First-principles data

t-ZrO2 ((001) in-plane biaxial strain of -0.8%) was studied in MACE-MPA-0 (machine-learned potential), where its volume equals 11.6 A^3/atom. As measured, unstrained ZrO2 (P42/nmc) has a volume of 11.13 Å³/atom (diffraction).
CdZnO2 (No. 156) was studied in DFT (PBE), where its volume equals 14.6 A^3/atom.
Within DFT (PBE), CaMgCuS3 (No. 189) is found to have a volume of 21.0 A^3/atom.
Within r2SCAN+D3(BJ), PbHgS2 (No. 160) (pressurized to 6 GPa) is found to have a volume of 21.7 A^3/atom.
Mg2C (No. 225) (uniaxial strain ε = -1.2% along [001]) was studied in PET-MAD-S 1.6+D3(BJ) (machine-learned potential), where its volume equals 13.0 A^3/atom.
Mo2S3Se (P-3m1) was studied in r2SCAN+D3(BJ), where its volume equals 18.5 A^3/atom.
LiAuTaCl6 (No. 146) (uniaxial strain ε = -2% along [1-100]) was studied in rev-vdW-DF2, where its volume equals 22.9 A^3/atom.
zinc-blende GaAs (No. 216) (uniaxial strain ε = -3% along [001]) was studied in Tersoff (force field), where its volume equals 22.3 A^3/atom. In experiments on unstrained GaAs (F-43m), the volume is 22.59 Å³/atom (diffraction).
Within GFN1-xTB (tight binding), NbMoS4 (No. 160) is found to have a volume of 16.8 A^3/atom.
SnGe7 (No. 8) ((001) in-plane biaxial strain of +2%) was studied in DFT (PBE), where its volume equals 26.4 A^3/atom.
NbNO (No. 109) was studied in DFT (PBE), where its volume equals 13.4 A^3/atom. Experiment gives NbNO (P21/c) a volume of 10.65 Å³/atom (diffraction).
Within rigid-ion Morse (force field), MgTiO3 (C2/c) is found to have a volume of 12.0 A^3/atom. Experimentally, MgTiO3 (R-3) has a volume of 10.25 Å³/atom (diffraction).